Calculated properties

Formula; Space group; measured; Functional; Volume [A^3/atom]
CuIrO2; Pmmm; -; r2SCAN meta-GGA; 11
CoPdGe; P4/nmm; -; r2SCAN meta-GGA; 14
YBiCo2Se5; P21/m; -; r2SCAN+rVV10; 24
YInW2N6; Pbca; -; r2SCAN+rVV10; 14
Bi2TeO6; Cmce; -; r2SCAN meta-GGA; 13
rutile-type silica; -; volume = 7.79 Å³/atom (diffraction); r2SCAN+rVV10; 8
WP2Se7; C2; -; r2SCAN+rVV10; 27
Sr2Gd2O5; Pbam; -; r2SCAN meta-GGA; 16